{"formula": "face-centered cubic Pd", "xc": "GGA-PBE", "cell volume per atom [A^3/atom]": 15.4, "observed": "volume = 14.71 Å³/atom (diffraction)"}
{"formula": "Rb2PdAgF6", "sg": "I4/mmm", "xc": "GGA-PBEsol", "cell volume per atom [A^3/atom]": 16.2}
{"formula": "Ca3Ni7Si4", "sg": "Pnnm", "xc": "GGA-PBE", "cell volume per atom [A^3/atom]": 15.0}
{"formula": "trigonal ordered Mg0.5Hg0.5Se", "sg": "P3m1, trigonal", "xc": "WC", "cell volume per atom [A^3/atom]": 28.3}
{"formula": "rhombohedral GaLaO3", "xc": "GGA-PBEsol", "cell volume per atom [A^3/atom]": 11.7, "observed": "volume = 11.91 Å³/atom (diffraction)"}
{"formula": "orthorhombic ordered Cd0.5Mg0.25Zn0.25Te", "sg": "Ama2, orthorhombic", "xc": "PET-OMat-S (machine-learned potential)", "cell volume per atom [A^3/atom]": 34.1}
{"formula": "rhombohedral ordered ZnSe0.5Te0.5", "sg": "R3m, rhombohedral", "xc": "Stillinger-Weber (force field)", "cell volume per atom [A^3/atom]": 25.6}
{"formula": "InAl2PAs2", "sg": "Imm2", "xc": "GGA-PBE", "cell volume per atom [A^3/atom]": 24.4}
{"formula": "tetragonal ordered Cd0.5Hg0.5Se", "sg": "P-4m2, tetragonal", "case": "at 2 GPa", "xc": "Stillinger-Weber (force field)", "cell volume per atom [A^3/atom]": 26.9}
{"formula": "monoclinic AlGa3InN8Y3", "sg": "Pm, monoclinic", "case": "+2% uniaxial strain along [001]", "xc": "PET-OMAD-S+D3(BJ) (machine-learned potential)", "cell volume per atom [A^3/atom]": 13.8}
{"formula": "hexagonal O2Ti", "sg": "P6222, hexagonal", "xc": "GGA-PBEsol", "cell volume per atom [A^3/atom]": 19.7, "observed": "O2Ti (P42/mnm): volume = 10.39 Å³/atom (300 K, diffraction)"}
{"formula": "rhombohedral BIn2LaO6", "sg": "R32, rhombohedral", "xc": "SevenNet-l3i5 (machine-learned potential)", "cell volume per atom [A^3/atom]": 13.1}